PET-OMAD-S (machine-learned potential) run on PbTiO2Te in I4mm, at 20 GPa finished: volume per atom = 15 Å^3/atom
GFN1-xTB (tight binding) run on ordered MoS1.25Se0.75 in Pm, #6 (remark: doubtful: it relaxed to a cell whose proportions differ from the given one's by over 8%) finished: volume per atom = 19 Å^3/atom
r²SCAN run on beta′-MoO3 in P21/c, #14, (001)-plane biaxial strain: -1% finished: volume per atom = 13 Å^3/atom; vs experiment: unstrained MoO3 (P21/c): volume = 13.34 Å³/atom (diffraction)
PBE run on Sr2ZrTiO6 in Pmm2 finished: volume per atom = 14 Å^3/atom